We ran DFT-PBE on rhombohedral lithium bismuthate (LiBiO3) in R-3c (remark: doubtful) and found that its mean electronic relative permittivity is 7.458. When orthorhombic Er2Mn3Ge5 in Ibam is calculated with DFT-PBE, the lattice constant a is 9.669 Å, the lattice constant b is 12.39 Å and the lattice constant c is 5.579 Å. We ran DFT-HSE06 on Sr2HfZrO6 in Fm-3m and found that its computed band gap is 5.1 eV. We ran DFT-PBE on a 2D sheet of vanadium disulfide (VS2) and found that its net moment is 0.3 μB/atom. We ran DFT-PBE on TiMo in Cmmm (-1% biaxial strain in the (001) plane) and found that its volume is 16 Å³/atom. We ran SevenNet-0 (machine-learned potential) on tetragonal BaLaNi2O6 in P4/mmm and found that its volume is 12 Å³/atom. When tetragonal LuYAl2O6 in P4/mmm is calculated with MACE-MPA-0 (machine-learned potential), the bulk modulus is 197 GPa. Measurements on MnGeO3 (Pbca) find a volume of 12.07 Å³/atom (diffraction). We ran SevenNet-l3i5 (machine-learned potential) on ilmenite-type MnGeO3 in R-3 and found that its volume is 11 Å³/atom. When a 2D sheet of indium monotelluride (InTe) (-1% in-plane biaxial strain) is calculated with DFT-PBE, the energy relative to the unstrained cell is 1.612 meV/atom and the mean in-plane stress, positive in tension is -0.556 N/m. When monoclinic IrRhCo2 in Cm (ε_[010] = -1%, uniaxial) is calculated with optB88-vdW, the net moment is 0.5 μB/atom. When Y4Pd4SiBi in P4/m is calculated with PET-OMAD-S (machine-learned potential), the lowest optical phonon at the zone centre (negative if imaginary) is 53.31 cm⁻¹. We ran SevenNet-0 (machine-learned potential) on Li2HfWO6 in R3 (+3.6% uniaxial strain along [0001]) and found that its energy relative to the unstrained cell is 7.236 meV/atom and its uniaxial stress, positive in tension is 5.921 GPa. We ran PET-OMAD-S (machine-learned potential) on TaWSi2 in R-3m (remark: doubtful: it relaxed to a cell whose proportions differ from the given one's by over 8%) and found that its energy of formation is 0.2 eV/atom. When orthorhombic PtPdSi2 in Pmmm (at the lattice parameters of PtPdNi2) is calculated with DFT (LDA), the computed band gap is 0.0 eV. In experiments on unstrained TiO2 (rutile, P42/mnm), the band gap is 3.05 eV (crystalline). We ran HSE03 on rutile TiO2 in P42/mnm (+2.4% biaxial strain in the (001) plane) and found that its computed band gap is 3.1 eV. When orthorhombic Ti3Co2NiSi3 in Amm2 (+2.25% (001) biaxial strain, out-of-plane dimension fixed) is calculated with DFT-PBE, the mean distance to the nearest neighbour is 2.438 Å, the shortest distance from Ti to its first shell of neighbours is 2.600 Å and the longest distance from Ti to its first shell of neighbours is 3.178 Å. We ran LAK on a 2D sheet of magnesium alanate (MgAl2H8) and found that its computed band gap is 5.4 eV. When monoclinic Na2CeYSe4 in C2/m is calculated with DFT-HSE06, the net moment is 0.1 μB/atom. When tetragonal Ba3ZrTi2O9 in P4/mmm (+3% (100) biaxial strain, out-of-plane dimension fixed) is calculated with DFT-PBEsol, the mean electron mass is 0.67 m_e. We ran rev-vdW-DF2 on orthorhombic CrAlO2Cl2 in Pmm2 (ε_[010] = +3%, uniaxial) and found that its lattice constant a is 3.140 Å, its lattice constant b is 3.884 Å, its lattice constant c is 7.686 Å, its density is 3.222 g/cm³, its mean distance to the nearest neighbour is 2.083 Å and its shortest distance from Cl to its first shell of neighbours is 2.311 Å. When YNbO4 in P-4m2 is calculated with DFT-PBEsol (remark: doubtful), the hole mass (harmonic mean over directions) is 1.372 m_e. We ran DFT-PBEsol on rhombohedral GaAl6N7 in R3m (at 10 GPa) and found that its computed smallest direct gap is 3.534 eV. We ran PET-OMat-S (machine-learned potential) on monoclinic Ge2Sc2Te5 in Cm (remark: without LO-TO splitting) and found that its top optical phonon is 208 cm-1. We ran DFT-PBEsol on orthorhombic TaTi3Si4 in Pmmm and found that its density is 6.263 g/cm³, its mean distance to the nearest neighbour is 2.586 Å, its lattice constant a is 3.557 Å, its lattice constant b is 4.311 Å, its lattice constant c is 7.554 Å and its mean distance from the Ta site to its 12 nearest neighbours is 2.762 Å. When hexagonal NbMo3N4 in P-6m2 is calculated with DFT-PBEsol, the volume is 10 Å³/atom. As measured, NbO2 (I41/a) has a volume of 11.59 Å³/atom (diffraction). We ran DFT-PBEsol on rutile niobium dioxide and found that its volume is 12 Å³/atom. We ran PET-OMat-S+D3(BJ) (machine-learned potential) on trigonal Ga5AlN6 in P3m1 (under biaxial strain of -1% in the (0001) plane) and found that its volume is 11 Å³/atom. In experiments on AlN (P63mc), the C33 is 395 GPa (wurtzite), the C44 is 125 GPa, the Poisson's ratio is 0.25 (ceramic, 298 K), the Vickers hardness is 12 GPa (ceramic, hot-pressed), the longitudinal speed of sound is 10400 m/s (single crystal, thickness extensional mode) and the transverse speed of sound is 6.4 km/s (from the single-crystal elastic constants). When wurtzite AlN in P63mc is calculated with DFT (LDA), the elastic constant C33 is 370.6 GPa, the elastic constant C44 is 119.3 GPa, the Poisson's ratio (Hill average) is 0.240, the Vickers hardness (empirical estimate) is 19.35 GPa, the longitudinal speed of sound in a polycrystal is 10.56 km/s and the transverse speed of sound in a polycrystal is 6.181 km/s. We ran DFT (LDA) on nitratine (sodium nitrate) and found that its computed band gap is 2.9 eV. When In2AlP2As in P3m1 is calculated with PBE+D3, the mean electron mass is 0.06 m_e. When monoclinic Pt2Pd2GeSi3 in Pm (under biaxial strain of -0.8% in the (001) plane) is calculated with DFT-PBEsol, the longest distance from Ge to its first shell of neighbours is 2.857 Å and the strain normal to the (001) plane is 0.917 %. We ran DFT-PBEsol on Cu2CdSnO4 in C2/m (-2.4% biaxial strain in the (100) plane) and found that its longest distance from Sn to its first shell of neighbours is 2.110 Å and its strain normal to the (100) plane is 1.484 %.